Calculated properties

[PBEsol] CCrN2Nb2 (#71), +1.2% equibiaxial strain in (001): N(E) within ~0.2 eV of EF = 0.509 states/eV per atom, DOS spin polarization near EF = 12.46 %, highest spin moment of any atom = 1.861 Bohr magnetons, total energy per atom referenced to zero strain = 5.267 meV per atom, mean in-plane stress σ∥ (positive = tensile) = 6.950 GPa
[revTPSS] Zr2GeSiO8 (Imm2): me* = 0.44 mₑ
[PBE+U] Ba2Fe3O7Y (#12): cell length a = 7.701 Å, b-axis lattice constant = 23.59 Å, unit cell dimension c = 5.626 Å, angle β between the conventional lattice vectors a and c = 133.2 °
[r²SCAN] K2O6SbTa (#225) (remark: doubtful: it includes the strain energy of another functional's geometry): enthalpy of formation = -2.4 eV atom⁻¹
[PBEsol] AlBFe3 (#221): net magnetic moment μ = 0.8 Bohr magnetons per atom
[PBE+U] FeMn2As2O9 (I4cm): enthalpy of formation = -1.7 eV atom⁻¹
[PBEsol] HgS2SeZn2 (#156): bulk modulus = 65 GPa
[PBEsol] Al2LaO6Y (#123): bulk modulus = 212 GPa
[PBE] ordered In0.5Ga0.25Al0.25P0.5As0.5 (#6), ordered, space group Pm, 46% unlike pairs: V/N = 25 Å3/atom
[MACE-MPA-0 (machine-learned potential)] Al2B6Ni (#12): isotropic shear modulus μ (Hill approximation) = 45.49 GPa, modulus of elasticity (Hill average) = 127.8 GPa
[SevenNet-l3i5 (machine-learned potential)] InGaAsSb (P3m1), +0.8% biaxial strain in the (10-10) plane: V/N = 30 Å3/atom
[PBE+U] F6NiPb2 (#64): enthalpy of formation = -2.5 eV atom⁻¹
[r²SCAN] ordered SnSi1.5Ge0.5C2 (#8), +3% equibiaxial strain in (001) (remark: doubtful: the k-mesh, or the interpolation on it, may be too coarse): N(E) within ~0.2 eV of EF = 0.076 states/eV per atom
[PBE] Si2TaZr (#166): crystallographic density Dx = 7.458 g/cm3, mean nearest-neighbour (NN) spacing = 2.611 Å, cell length a = 3.729 Å, unit cell dimension c = 18.22 Å, mean distance between the silicon site and the 6 closest atoms = 2.635 Å
[PBE] CoNi2Pt (#25): V/N = 12 Å3/atom
[PBEsol] O6PbSrZr2 (#25), pressure: 2.5 GPa (remark: doubtful): me* = 1.27 mₑ
[PBEsol] InGaAl2O6 (R3), at 2.5 GPa (remark: without LO-TO splitting): highest-frequency Γ mode without LO–TO splitting = 696 cm^-1
[PBE+D3(BJ)] ordered W0.5Mo0.5S1.25Se0.75 (#8), +4.5% [001]/[010] shear strain: me* = 0.57 mₑ
[HSE06@PBE] tetragonal BiOCl (P4/nmm), at 2 GPa: calculated min. direct gap = 4.102 eV; vs experiment: BiOCl (P4/nmm) at ambient pressure: smallest direct gap 3.5 eV (298 K, optical absorption)
[LDA] perovskite CaCl3Cs: min. optical phonon freq. at Γ (imag. as negative) = 52.70 cm^-1
[r²SCAN] CdS (P63mc), at 1 GPa: calculated band-gap energy = 1.6 eV; vs experiment: CdS (hexagonal (greenockite)) at ambient pressure: band gap 2.42 eV (direct)
[GFN1-xTB (tight binding)] Ga2AlP3 (I-4m2): V/N = 22 Å3/atom
[PBEsol] ClCs2F (#166), +1.2% equibiaxial strain in (0001): V/N = 33 Å3/atom
[PET-MAD-S 1.6 (machine-learned potential)] Ge2NbSi2Ti3 (#6), -1.5% equibiaxial strain in (001): total energy per atom referenced to zero strain = 4.282 meV per atom, mean in-plane stress σ∥ (positive = tensile) = -3.089 GPa
[PET-OMat-S (machine-learned potential)] CdGa2Se4 (#39): enthalpy of formation = -0.6 eV atom⁻¹
[PBE] CuLaOSe (#129), -1% equibiaxial strain in (110): V/N = 18 Å3/atom; vs experiment: unstrained CuLaOSe (P4/nmm): volume 18.19 Å³/atom (diffraction)
[PBE] rhombohedral KNbO3 (#160), -1% equibiaxial strain in (0001) (remark: doubtful): hole eff. mass (directional harmonic avg.) = 1.776 mₑ
[PBEsol] AlAs6BIn4 (#156): crystallographic density Dx = 5.267 g/cm3, mean nearest-neighbour (NN) spacing = 2.465 Å, cell length a = 4.098 Å, unit cell dimension c = 20.52 Å, mean distance between the As site and its first-shell neighbors = 2.582 Å
[rSCAN] ordered In0.5Al0.5N (#156), constrained to the GaAlN2 lattice: calculated min. direct gap = 1.192 eV; vs experiment: In0.5Al0.5N (alloy, wurtzite, P63mc): optical gap 2.56 eV (film, sputtered on sapphire, degenerate n-type 10^20-10^21 cm-3, Burstein-Moss shifted)
[LDA (VWN)] hexagonal S2W, -1.5% equibiaxial strain in (0001): calculated min. direct gap = 1.855 eV; vs experiment: unstrained S2W (P63/mmc): smallest direct gap 1.97 eV (spectroscopic ellipsometry)
[LDA] Tl3SbTe3 (R3m): hole eff. mass (directional harmonic avg.) = 0.812 mₑ
[SevenNet-0 (machine-learned potential)] AuF6Li (#148) (remark: without LO-TO splitting): highest-frequency Γ mode without LO–TO splitting = 572 cm^-1